HSE06 predicts that CoNiZnSn [#119] (lattice parameters set to CoNiZnGe values) has a net magnetization of 0.37 μ_B/atom.

PBEsol+SOC predicts that Mn2CoGe [F-43m] (+0.75% uniaxial strain along [001]) (remark: doubtful) has a net magnetization of 0.75 μ_B/atom. In the lab, unstrained Mn2CoGe (F-43m) shows a saturation moment per atom of 0.7475 μB (polycrystal, 5 K, SQUID).

r2SCAN+rVV10 predicts that cubic Mn2RuSn [#216] (-1% (111) biaxial strain) has a net magnetization of 2.00 μ_B/atom.

HISS gives FeIr4 [#87] (remark: not the ground state) a net magnetization of 0.84 μ_B/atom.

r²SCAN predicts that layered perovskite Sr2VO4 has a net magnetization of 0.14 μ_B/atom.

LDA gives MnRh2Al3 [#123] a net magnetization of 0.26 μ_B/atom.

r²SCAN predicts that titanium(III) sulfide [#12] (lattice parameters set to Sc2S3 values) has a net magnetization of 0.40 μ_B/atom.

PBEsol+SOC predicts that V3ZrS5Te3 [#156] has a net magnetization of 0.27 μ_B/atom.

r²SCAN gives ilmenite-type ZnMnO3 a net magnetization of 0.60 μ_B/atom.

r2SCAN+rVV10 gives L12-ordered Fe3Pt (-2.4% (110) biaxial strain) a net magnetization of 2.31 μ_B/atom. Experiment gives unstrained Fe3Pt (Cu3Au (L1_2) type, ordered, Pm-3m) a saturation moment per atom of 2.2 μB (extrapolated to 0 K, magnetization).

PBEsol gives CoMoN2 [#194] (lattice parameters set to CdMoN2 values) a net magnetization of 0.72 μ_B/atom.

r²SCAN predicts that Ti2Cu3Ga [P4/mmm] (on the lattice of Ti2Ru3Ga) has a net magnetization of 0.26 μ_B/atom.